First-principles data

According to r2SCAN+D4, trigonal AlGeTe3 (P-31m) has a net magnetization of 0.00 μB/atom. According to PBE0, CsHBr2 (Immm) has a calculated direct band gap of 6.29 eV and a density ρ of 3.02 g/cm³. According to hybrid DFT (HSE06), TlBiO2 (Pm) has an E_form of -0.88 eV per atom. At the DFT (r2SCAN) level, matlockite-type SrBrF shows an E_form of -3.39 eV per atom. At the r2SCAN+rVV10 level, trigonal LiCrTe2 (lithium chromium telluride) (P-3m1) shows an electron DOS mass of 4.09 m₀, a lightest principal electron mass of 0.75 m₀, an electron effective mass in the heaviest direction of 4.30 m₀, a splitting between the lowest and next conduction bands at the conduction band minimum of 0.59 eV, a density of states effective mass of holes m_dh of 2.13 m₀ and a hole effective mass in the lightest direction of 0.27 m₀. At the r2SCAN+rVV10 level, cubic Cs2SeI6 (Fm-3m) shows a mean atomic volume of 41.7 Å³ per atom. At the r2SCAN, for the best-conducting or the mean polarisation level, hexagonal CaPdP (calcium palladium phosphide) (P-6m2) (wavelength: 633, thickness: 10) shows a lowest plasmon energy for the most conductive or the average polarisation of 3.75 eV and a photon energy for an interband contribution of 1 to the imaginary permittivity (light polarized along the best-conducting direction or polarization-averaged) of 0.64 eV. At the r2SCAN, for the best-conducting or the mean polarisation level, ThNiSi (I41md) (remark: above a zero of ε1 at 0.68 eV that is too damped to count) shows a lowest plasmon energy for the most conductive or the average polarisation of 15.11 eV. According to hybrid DFT (HSE06), ZnAsS3 (C2/m) has a calculated band gap of 2.43 eV. According to Boltzmann equation in r2SCAN, trigonal CaMg2Sb2 (calcium magnesium antimonide) (P-3m1) (temperature: 300, grain: 50) has a mean κ_lat at room temperature obtained by solving the phonon Boltzmann equation with r2SCAN force constants of 5.30 W m⁻¹ K⁻¹, a lattice thermal conductivity along the least conductive direction at room temperature (BTE, r2SCAN) of 4.80 W m⁻¹ K⁻¹, a ratio of κ_L in the most conductive direction to that in the least conductive at room temperature (Boltzmann transport, r²SCAN) of 1.16, a ⟨Γ/ω⟩ (phonon BTE, r2SCAN, 300 K) of 1.4 %, a proportion of κ_L due to wave-like phonon tunnelling at room temperature (Boltzmann equation, r2SCAN) of 1 % and a phonon thermal conductivity for 50 nm grains at room temperature calculated with r2SCAN of 2.7 W m⁻¹ K⁻¹. As measured, it has a thermal conductivity of 4.55 W/(m K) (polycrystal, 295 K, laser flash). According to DFT (r2SCAN), tetragonal PtSO4 (P42/m) has an electron Fröhlich coupling constant α of 2.49, a Fröhlich polaron coupling constant α_h of valence-band holes of 1.86, a Fröhlich polaron binding energy for holes of 168.4 meV, a mean LO-phonon energy E_LO of 87 meV, an ε_∞ (polaron model input) of 3.63 and an ε_static (polaron model input) of 5.0. At the DFT (r2SCAN) level, monoclinic CsAsF4 (P21) shows a density ρ of 3.76 g/cm³, a decomposition energy ΔE_d (compound minus competing phases) of -17 meV atom⁻¹ and an atomisation energy per atom of 3.76 eV per atom.